Computed values

Compound, Symmetry, Case, Method, Remark, Result, experiment
c-boron nitride, -, -, PBE+D4, -, average ε∞ 4.599, electronic permittivity 4.5 (zincblende)
rock-salt rubidium chloride, Fm-3m, -, PBE+D3(BJ), -, "average ε∞ 2.336; n_avg (long-wavelength limit, mean over directions) 1.528; signed birefringence (nε − nω) 0.000", "electronic permittivity 2.2 (NaCl type, infrared reflectivity oscillator fit), refractive index 1.4903 (rock-salt, at 656 nm)"
tetragonal Al1 Ga2 In1 P4, P-4m2, "+4.5% uniaxial strain along [001], other dimensions held", PBEsol, doubtful, "average ε∞ 10.74; n_avg (long-wavelength limit, mean over directions) 3.277", -
trigonal Pb1 S1 Se1 Zn1, P3m1, -, PBEsol, doubtful, "average ε∞ 8.518; n_avg (long-wavelength limit, mean over directions) 2.918", -
KMgSb, P4/nmm, "-4.5% biaxial strain in the (110) plane, other dimensions held", LDA, doubtful, "average ε∞ 7.718; n_avg (long-wavelength limit, mean over directions) 2.778", -
BP, F-43m, on the lattice of BAs, r2SCAN+D3(BJ)-ATM, -, "average ε∞ 8.932; n_avg (long-wavelength limit, mean over directions) 2.989; signed birefringence (nε − nω) 0.000", "unstrained BP (F-43m): electronic permittivity 7.8 (300 K), refractive index 3.34 (at 458 nm, 298 K, Brewster angle)"
Ga6PN5, P31m, +0.5% biaxial strain in the (0001) plane, r2SCAN, -, average ε∞ 6.428, -
monoclinic ordered Sn0.75Ge0.25O2, P2, -, PBEsol, doubtful, "average ε∞ 4.809; n_avg (long-wavelength limit, mean over directions) 2.193", -
trigonal Cd1 Mg2 O4 Zn1, P3m1, -, PBE+U, doubtful, average ε∞ 4.120, -
cubic ordered ZnTe0.25Se0.75, P-43m, -, LDA, doubtful, "average ε∞ 9.260; n_avg (long-wavelength limit, mean over directions) 3.043", -
trigonal titanium dioxide (TiO2), P3121, -, PBEsol, -, "average ε∞ 3.664; n_avg (long-wavelength limit, mean over directions) 1.914; signed birefringence (nε − nω) 0.036", "TiO2 (phase not stated): refractive index 2.7 (at 632 nm, 298 K); TiO2 (rutile, P42/mnm): electronic permittivity 7.37 (weighted mean over directions), size of the birefringence 0.287 (visible)"
monoclinic In1 N6 Sc4 Y1, Cm, +1.2% shear strain between [010] and [001], PBEsol, doubtful, "average ε∞ 10.39; n_avg (long-wavelength limit, mean over directions) 3.224", -
rhombohedral F2 I2 K1 Y1, R3m, -, PBE+D3(BJ), doubtful, "average ε∞ 4.059; n_avg (long-wavelength limit, mean over directions) 2.015", -
hexagonal Ag1 Bi1 O2, P63/mmc, -, r2SCAN, -, "average ε∞ 5.995; n_avg (long-wavelength limit, mean over directions) 2.448", -
4H-SiC, P63mc, -1% uniaxial strain along [0001], PBE, -, average ε∞ 7.062, "unstrained SiC (4-layer polytype, P63mc): electronic permittivity 6.56 (in the basal plane, long-wavelength limit of Cauchy fit to measured indices)"
Cd2ZnS3, Imm2, at 1.5 GPa, PBE, doubtful, "average ε∞ 6.120; n_avg (long-wavelength limit, mean over directions) 2.474", -
cubic zinc selenide, -, +2% biaxial strain in the (111) plane, PBE, doubtful, "average ε∞ 7.530; n_avg (long-wavelength limit, mean over directions) 2.744", "unstrained ZnSe (F-43m): electronic permittivity 5.9; unstrained ZnSe (cubic, F-43m): refractive index 2.6 (single crystal, at 633 nm)"
rhombohedral ordered Ga0.5Al0.5P, R3m, -, PBE, doubtful, "average ε∞ 11.77; n_avg (long-wavelength limit, mean over directions) 3.430", -
trigonal C2 Si1 Ti1, P3m1, -, LDA, -, "average ε∞ 12.94; n_avg (long-wavelength limit, mean over directions) 3.597", -
trigonal ordered CdS0.75Se0.25, P3m1, -0.5% biaxial strain in the (0001) plane, PBE, doubtful, "average ε∞ 6.605; n_avg (long-wavelength limit, mean over directions) 2.570", "CdS0.75Se0.25 (alloy, P63mc): refractive index 2.32 (film, transmission)"
cubic rubidium hydride (RbH), Fm-3m, on the lattice of KH, PBE, -, "average ε∞ 2.979; n_avg (long-wavelength limit, mean over directions) 1.726; signed birefringence (nε − nω) 0.000", -
rhombohedral Li1 Na1 Nb2 S6, R3, -, PBE, doubtful, "average ε∞ 12.76; n_avg (long-wavelength limit, mean over directions) 3.573", -
tetragonal As1 Ga4 P1 Sb2, I-4, -, LDA, doubtful, "average ε∞ 16.85; n_avg (long-wavelength limit, mean over directions) 4.105", -
hexagonal C2 Hf1 Si1, P63mc, -, r2SCAN, -, average ε∞ 11.05, -